1. Heusler Ni₂CuSn, +1% uniaxial strain along [110]: DFT (r2SCAN) volume per atom 13.0 A^3/atom [observed: unstrained Ni2CuSn (Fm-3m): volume 13.05 Å³/atom (diffraction)]
2. LiScRhPt (space group F4̄3m): OFR2 volume per atom 14.7 A^3/atom
3. Au₂InSn (space group P4/mmm): TM theoretical band gap E_g 0.00 eV
4. C₄H₁₂Br₄FeAs (space group F4̄3m): HSEsol magnetic moment per atom 0.23 μ_B/atom
5. TlPtBiO₆ (space group P312), +0.8% biaxial strain in the (10-10) plane: SOGGA average DOS within approximately ±0.2 eV of the Fermi level 0.191 states/eV per atom, strain energy 0.768 meV per atom, mean in-plane normal stress in the tension-positive convention 1.393 GPa
6. 4H-SnS₂, +1% uniaxial strain along [11-20]: mTASK onset of the high-absorption region (α ≥ 10/μm) 3.956 eV, power reflection coefficient at 589 nm 17.97 %, refractive index at a wavelength of 589 nm 2.472, extinction coefficient at 589 nm 0.000, refractive index at a wavelength of 193 nm 2.673, extinction coefficient at 193 nm 0.882 [observed: unstrained SnS2 (P-3m1): refractive index 2.85 (in the basal plane)]
7. ordered Ta₀.₂₅Nb₀.₇₅As₀.₂₅P₀.₇₅ (space group Cm), -4.5% biaxial strain in the (001) plane, other dimensions held: DFT (r2SCAN) mean distance to the closest neighbouring atom 2.464 Å, minimum first-shell distance around Ta 2.456 Å, longest center-to-vertex distance in the Ta coordination polyhedron 2.535 Å
8. Co₃Au₃Sn₂ (space group Pm), on the lattice of Co3Cu3Sn2: hybrid DFT (HSE06) average DOS within approximately ±0.2 eV of the Fermi level 0.373 states/eV per atom
9. NbPt₄Se₈Te₂ (space group P3m1), at 2 GPa: rVV10 volume per atom 22.3 A^3/atom
10. Xe (space group Im3̄m): rVV10 volume per atom 55.5 A^3/atom
11. C₄H₁₂F₄O₂Se₂Sn₂ (space group P1̄), at 1.5 GPa: PET-OMat-S+D3(BJ) (machine-learned potential) volume per atom 10.9 A^3/atom
12. CsScMnCl₆ (space group P312): hybrid DFT (HSE06) volume per atom 32.8 A^3/atom
13. Cs2Eu2AsSb (space group P4mm): hybrid DFT (HSE06) (remark: doubtful) electron effective mass 1.18 mₑ
14. ordered Cd₀.₁₂₅Hg₀.₁₂₅Zn₀.₇₅Te (space group Cm), +1.5% uniaxial strain along [010]: DFT (r2SCAN) electron effective mass 0.10 mₑ
15. Pb₇Sn₂ (space group P3̄1m): DFT (r2SCAN) ρ 10.24 g/cc, mean distance to the closest neighbouring atom 3.441 Å, lattice constant a 6.073 Å, c 8.573 Å, mean Pb-site bond distance (CN = 12) 3.513 Å
16. UFeGa₅ (space group P4/mmm), +2% uniaxial strain along [110]: DFT (PBEsol) spin polarization near the Fermi level 4.76 %, uniaxial stress σ (positive in tension) 2.895 GPa